Calculated properties

Within DFT (LDA), GaAl2N3 in P3m1 (remark: doubtful: it includes the strain energy of another functional's geometry) is found to have a formation energy of -1.61 eV/atom.

PbTiO2Se in P4/mmm was studied in LAK, where its theoretical band gap equals 0.19 eV.

Ta4FeS8 in F-43m was studied in DFT-PBEsol, where its net magnetic moment equals 0.32 μB/atom.

LaAsO4 in I41/amd (at 8 GPa) was studied in PET-OMat-S+D3(BJ) (machine-learned potential), where its volume equals 14.2 Å³/atom.

Within rev-vdW-DF2, alpha-germanium monosulfide is found to have a volume of 20.9 Å³/atom. Experiment gives GeS (Pnma) a volume of 20.48 Å³/atom (diffraction).

WMoTe4 in C2/m (-0.75% uniaxial strain along [010]) was studied in rev-vdW-DF2, where its longest distance from W to its first shell of neighbours equals 2.735 Å and its mean transverse strain equals 0.135 %.

zinc-blende InP in F-43m (+1.2% biaxial strain in the (110) plane) was studied in vdW-DF-cx, where its energy relative to the unstrained cell equals 2.817 meV/atom and its mean in-plane stress, positive in tension equals 1.432 GPa.

CrGa4 in Im-3m was studied in DFT-PBE, where its volume equals 18.2 Å³/atom.

Within DFT-PBE, PdAuSn8 in C222 ((001)-plane biaxial strain: +0.75%) is found to have a longest distance from Au to its first shell of neighbours of 2.946 Å and a strain normal to the (001) plane of -0.714 %.

Within DFT-PBEsol, Al2NP in P-4m2 (using the Ga2NP cell parameters) is found to have a theoretical band gap of 0.00 eV.

Within vdW-DF-cx, HPTe3 in R-3 is found to have a formation energy of 0.30 eV/atom.

ordered In0.5Ga0.5N in I-42d was studied in PET-OMAD-S (machine-learned potential), where its formation energy equals -0.29 eV/atom.